MGGAC predicts that Na<sub>2</sub>MnF<sub>6</sub> in P-31m (remark: doubtful) has a mean electron mass of 4.21 m_e.
PET-OMat-S+D3(BJ) (machine-learned potential) gives AgF<sub>2</sub>H in R-3m (+2% biaxial strain in the (0001) plane, other dimensions held) an energy relative to the unstrained cell of 2.641 meV/atom and a mean in-plane stress, positive in tension of 1.376 GPa.
r²SCAN gives NbB<sub>2</sub> (niobium diboride) in P6<sub>3</sub>/mmc a density of 6.422 g/cm³, a mean distance to the nearest neighbour of 1.960 Å, a lattice constant a of 3.054 Å, a lattice constant c of 14.66 Å and a mean distance from the Nb site to its 10 nearest neighbours of 2.424 Å. Measurements on NbB2 (hexagonal, P6/mmm) find a density of 6.97 g/cm³.
HSE06 predicts that ordered Mg<sub>0.5</sub>Cd<sub>0.5</sub>Y<sub>3</sub>Al<sub>2</sub> in P4/mmm has a volume of 24.4 Å³/atom.
HSE06 gives Ni<sub>4</sub>Ru<sub>5</sub>Cu in P4/mmm a calculated band gap of 0.00 eV.
LDA predicts that Fe<sub>2</sub>Co<sub>5</sub>Ni in I4/mmm has an elastic constant C13 of 185.4 GPa, an elastic constant C33 of 300.0 GPa, an elastic constant C44 of 176.1 GPa, a largest spin moment on one atom of 2.332 μB, a magnetocrystalline anisotropy (positive for an easy axis) of -0.014 meV/atom and a magnetocrystalline anisotropy per volume (positive for an easy axis) of -0.225 MJ/m³.
LAK gives MoCo<sub>3</sub>Pt<sub>4</sub> in I4/mmm a density of states within about 0.2 eV of the Fermi level of 0.556 states/eV per atom, a spin polarisation near the Fermi level of -15.65 % and a largest spin moment on one atom of 2.314 μB.
r²SCAN gives TiMoCo in Imm2 (on the lattice of WMoCo) a density of states within about 0.2 eV of the Fermi level of 1.052 states/eV per atom, a mean Fermi velocity of 2.451 10⁵ m/s, a shear modulus (Hill average) of 55.82 GPa, a Young's modulus (Hill average) of 152.9 GPa, a Poisson's ratio (Hill average) of 0.369 and a longitudinal speed of sound in a polycrystal of 5.813 km/s.
HSE06 predicts that ordered Mg<sub>0.5</sub>Cd<sub>0.5</sub>Te in P-4m2 has a calculated smallest direct gap of 2.301 eV, a shear modulus (Hill average) of 14.05 GPa, a Young's modulus (Hill average) of 37.55 GPa, an elastic constant C11 of 61.05 GPa, an elastic constant C12 of 21.85 GPa and an elastic constant C13 of 32.32 GPa.
LDA gives HfFeBC in P4/nmm (remark: not the ground state) a density of states within about 0.2 eV of the Fermi level of 0.376 states/eV per atom, a spin polarisation near the Fermi level of -37.69 % and a largest spin moment on one atom of 1.266 μB.
BLYP gives HNiOCl in Cm (spins up-up-down) a net moment of 0.17 μB/atom.
WC gives YCuO<sub>3</sub> in R-3c (+1.6% biaxial strain in the (0001) plane) a density of states within about 0.2 eV of the Fermi level of 0.275 states/eV per atom, an energy relative to the unstrained cell of 5.251 meV/atom and a mean in-plane stress, positive in tension of 5.255 GPa.
PBEsol gives NbAg<sub>3</sub> in P4/nmm (-1% uniaxial strain along [001]) a volume of 16.7 Å³/atom.
rVV10 predicts that C<sub>22</sub>H<sub>19</sub>NOSe in P1 (at 3 GPa) has a lowest optical phonon at the zone centre (negative if imaginary) of 41.27 cm⁻¹.
r²SCAN gives h-triiron tetraoxide in Cmcm (at 5 GPa) (remark: not the ground state) a density of states within about 0.4 eV of the Fermi level of 0.323 states/eV per atom, a spin polarisation near the Fermi level of -91.50 % and a largest spin moment on one atom of 4.041 μB. Experimentally, Fe3O4 (Fd-3m) at ambient pressure has an ordered moment of 3.82 μB (for Fe, A site, polarized neutron diffraction).
SevenNet-l3i5 (machine-learned potential) gives Fe4Ir3Ni in I4/mmm (remark: not the ground state; doubtful: it relaxed to a cell whose proportions differ from the given one's by over 8%) an energy of formation of -0.02 eV/atom.
PET-OMat-S (machine-learned potential) gives Sr2Pd2Al in Fdd2 a volume of 25.1 Å³/atom. In the lab, Sr2Pd2Al (Fdd2) shows a volume of 24.52 Å³/atom (293 K, diffraction).
LDA predicts that TiMoTaC<sub>3</sub> in P3m1 (at 16 GPa) has a calculated band gap of 0.00 eV.
SevenNet-l3i5 (machine-learned potential) predicts that ZrRhGa in P63/mmc has a volume of 17.1 Å³/atom.
PBEsol gives HfFe<sub>2</sub>Al in P4/mmm (P4/mmm order with 67% unlike pairs) a volume of 13.2 Å³/atom.
HSE06 gives Fe<sub>6</sub>In<sub>2</sub>N in Fm-3m a calculated band gap of 0.00 eV.
PET-OMat-S (machine-learned potential) gives SrBiCuS<sub>2</sub>Se in Cmcm a bulk modulus of 44 GPa.
PBEsol gives La<sub>3</sub>LuCo<sub>4</sub>Sn<sub>2</sub> in Amm2 (at 3 GPa) a lattice constant a of 3.922 Å, a lattice constant b of 9.886 Å, a lattice constant c of 10.08 Å, a density of 9.048 g/cm³, a mean distance to the nearest neighbour of 2.585 Å and a shortest distance from Sn to its first shell of neighbours of 2.726 Å.
PBEsol predicts that CuMn<sub>2</sub>Al<sub>3</sub> in P4/mmm has a density of states within about 0.2 eV of the Fermi level of 0.506 states/eV per atom, a spin polarisation near the Fermi level of -24.32 %, a largest spin moment on one atom of 2.128 μB, a magnetocrystalline anisotropy (positive for an easy axis) of 0.108 meV/atom, a magnetocrystalline anisotropy per volume (positive for an easy axis) of 1.355 MJ/m³ and an orbital moment of the most magnetic element of 0.029 μB.